DFT results

Sc5Pb3 (space group P63/mcm)
functional: PBEsol
density of states N(E) averaged over approximately EF ± 0.4 eV: 0.776 states/eV per atom

GaFePdHf (space group I-4m2), applied [001]–[110] shear of +1.2%
functional: r2SCAN
density of states N(E) averaged over approximately EF ± 0.4 eV: 0.587 states/eV per atom
largest local spin magnetic moment μ_spin: 2.047 μB
strain energy: 0.499 meV/atom
shear stress component: 0.924 GPa

Ni2Ge3Si (space group Aem2), at 1.5 GPa
functional: r2SCAN
density of states N(E) averaged over approximately EF ± 0.4 eV: 0.335 states/eV per atom

BiSb3S3 (space group R-3m), +2% biaxial strain in the (0001) plane
functional: r2SCAN
density of states N(E) averaged over approximately EF ± 0.4 eV: 0.094 states/eV per atom

MgYPd (space group Pnma)
functional: PBEsol
density of states N(E) averaged over approximately EF ± 0.4 eV: 0.631 states/eV per atom
total-energy difference E − E_P-62m: 3.57 meV/atom

C10H8Cl2AgI2N2 (space group P-1), -3.6% biaxial strain parallel to (001), zero out-of-plane strain
functional: rVV10
density of states N(E) averaged over approximately EF ± 0.4 eV: 0.115 states/eV per atom
strain energy: 4.834 meV/atom
direction-averaged in-plane stress σip (positive for tension): -1.825 GPa

YbMnSb2 (space group P4/nmm), spins parallel
functional: BLYP
remark: 4f moments left out
density of states N(E) averaged over approximately EF ± 0.4 eV: 0.639 states/eV per atom
spin polarization near the Fermi level: -28.15 %
largest local spin magnetic moment μ_spin: 3.565 μB
experimental value: YbMnSb2 (orthorhombic Pnma): ordered moment = 3.17 μB (single crystal, for Mn, single-crystal neutron diffraction)

YBa5C6 (space group C2/m)
functional: PBEsol
density of states N(E) averaged over approximately EF ± 0.4 eV: 1.139 states/eV per atom

TaSi6CGe6 (space group Cm)
functional: PBEsol
density of states N(E) averaged over approximately EF ± 0.4 eV: 0.313 states/eV per atom

ordered CdSn0.5Ge0.5P2 (space group Ama2), lattice fixed to that of Cd2SnGeAs4
functional: PBEsol
density of states N(E) averaged over approximately EF ± 0.4 eV: 0.210 states/eV per atom

PdPtCoY4 (space group P2/m)
functional: PBEsol
density of states N(E) averaged over approximately EF ± 0.4 eV: 0.710 states/eV per atom
polycrystalline shear modulus in the Voigt-Reuss-Hill approximation: 30.77 GPa
E_VRH: 82.62 GPa
Voigt-Reuss-Hill Poisson ratio ν_VRH: 0.343
longitudinal wave velocity of the polycrystalline aggregate: 4.084 km s⁻¹
transverse sound velocity vt of the polycrystalline aggregate: 1.997 km s⁻¹

Ni12PtFeCo4 (space group P-1), -1% [100] uniaxial strain
functional: HSE06
density of states N(E) averaged over approximately EF ± 0.4 eV: 0.265 states/eV per atom
spin polarization near the Fermi level: -20.74 %
largest local spin magnetic moment μ_spin: 3.337 μB

NiPt2Ta3 (space group P21/m)
functional: PBEsol
density of states N(E) averaged over approximately EF ± 0.4 eV: 0.837 states/eV per atom
polycrystalline shear modulus in the Voigt-Reuss-Hill approximation: 47.61 GPa
E_VRH: 133.8 GPa
Voigt-Reuss-Hill Poisson ratio ν_VRH: 0.405
longitudinal wave velocity of the polycrystalline aggregate: 4.162 km s⁻¹
transverse sound velocity vt of the polycrystalline aggregate: 1.661 km s⁻¹

Sc5Ni (space group P63/mmc)
functional: PBEsol
density of states N(E) averaged over approximately EF ± 0.4 eV: 1.682 states/eV per atom

V3BaO8 (space group C2/m), (001) biaxial strain, ε = -1%
functional: PBEsol
remark: doubtful: the average over energy may be far from the value at the Fermi level itself, and can even change the other way
density of states N(E) averaged over approximately EF ± 0.4 eV: 0.311 states/eV per atom

ordered TiTa0.5Nb0.5RuAl5 (space group I4/mmm)
functional: LDA
density of states N(E) averaged over approximately EF ± 0.4 eV: 0.654 states/eV per atom

MoFeSe4Cl (space group P4/nmm)
functional: HSE06
density of states N(E) averaged over approximately EF ± 0.4 eV: 0.324 states/eV per atom
largest local spin magnetic moment μ_spin: 3.402 μB

SnTe2 (space group Pa-3), (111) biaxial strain, ε = +1.5%
functional: r2SCAN+SOC
remark: doubtful
density of states N(E) averaged over approximately EF ± 0.4 eV: 0.469 states/eV per atom

Ga5Co6Ge (space group Cmmm), ISPIN = 1
functional: OFR2
density of states N(E) averaged over approximately EF ± 0.4 eV: 0.711 states/eV per atom

PdZn3Au10W2 (space group Amm2), (001) biaxial strain, ε = -1.5%
functional: PBEsol
density of states N(E) averaged over approximately EF ± 0.4 eV: 0.497 states/eV per atom
strain energy: 3.779 meV/atom
direction-averaged in-plane stress σip (positive for tension): -2.390 GPa

Zn2SbMn3O8 (space group R-3m)
functional: PBEsol+SOC
remark: not the ground state
density of states N(E) averaged over approximately EF ± 0.4 eV: 0.263 states/eV per atom
largest local spin magnetic moment μ_spin: 4.154 μB
largest orbital moment magnitude on any atom: 0.008 μB

Te (space group P212121)
functional: HSE06+D3(BJ)
density of states N(E) averaged over approximately EF ± 0.4 eV: 0.392 states/eV per atom

Ni3CoMgO8 (space group R-3m), (11-20) biaxial strain, ε = -1.5%
functional: r2SCAN+rVV10
density of states N(E) averaged over approximately EF ± 0.4 eV: 0.621 states/eV per atom
strain energy: 3.525 meV/atom
direction-averaged in-plane stress σip (positive for tension): -3.914 GPa

Al3RuNi (space group Cmcm)
functional: PBEsol
density of states N(E) averaged over approximately EF ± 0.4 eV: 0.495 states/eV per atom
total energy with respect to the Cmmm-ordered phase: 19.15 meV/atom

Ni7CoB4 (space group Amm2), +2% [001] uniaxial strain, lateral dimensions fixed
functional: r2SCAN
density of states N(E) averaged over approximately EF ± 0.4 eV: 0.643 states/eV per atom
spin polarization near the Fermi level: -10.16 %
largest local spin magnetic moment μ_spin: 1.220 μB

Ti3C2Si MAX phase, pressure: 6 GPa
functional: PBEsol
density of states N(E) averaged over approximately EF ± 0.4 eV: 0.296 states/eV per atom

AlFe3SiGe (space group P4mm)
functional: AM05
density of states N(E) averaged over approximately EF ± 0.4 eV: 0.691 states/eV per atom

ordered Ba0.5Ca0.5Cu4P2 (space group C2/m), (100) biaxial strain, ε = -0.75%
functional: r2SCAN
density of states N(E) averaged over approximately EF ± 0.4 eV: 0.344 states/eV per atom
strain energy: 1.043 meV/atom
direction-averaged in-plane stress σip (positive for tension): -1.256 GPa

ordered Hf0.5Ti0.5NiCuIn (space group I-4)
functional: BEEF-vdW
density of states N(E) averaged over approximately EF ± 0.4 eV: 0.619 states/eV per atom

Nb3VO8 (space group Pmmm), -0.8% uniaxial strain along [100]
functional: r2SCAN
density of states N(E) averaged over approximately EF ± 0.4 eV: 0.393 states/eV per atom
spin polarization near the Fermi level: 44.88 %
largest local spin magnetic moment μ_spin: 1.991 μB
strain energy: 0.658 meV/atom
uniaxial stress (tension positive): -1.944 GPa

ordered WTaS2.5Te1.5 (space group P3m1)
functional: rev-vdW-DF2
density of states N(E) averaged over approximately EF ± 0.4 eV: 0.498 states/eV per atom

W3TaSe8 (space group P-6m2), (0001) biaxial strain, ε = +1.6%
functional: rev-vdW-DF2
density of states N(E) averaged over approximately EF ± 0.4 eV: 0.216 states/eV per atom
strain energy: 6.964 meV/atom
direction-averaged in-plane stress σip (positive for tension): 3.330 GPa